Simulation summary

r2SCAN+U+rVV10 predicts that Cs2NiAuO4 (space group Fdd2) has an average on-site plus induced spin moment μ_s per Ni of 1 μB. When Cu2Fe2Ge4O13 (P21/m) is measured, the volume is 11.85 Å³/atom (298 K, diffraction). r2SCAN+U gives monoclinic Cu2Fe2Ge4O13 (space group P21/m) an average volume per atom of 12.0 A^3/atom. r²SCAN gives cubic Zr6AgAu (space group Pm-3) a stiffness coefficient c11 of 209 GPa, a stiffness coefficient c12 of 67.1 GPa and a stiffness coefficient c44 of 34.8 GPa. r2SCAN+rVV10 predicts that monoclinic HgBrCl (space group P21/m) has a computed band gap of 2.58 eV.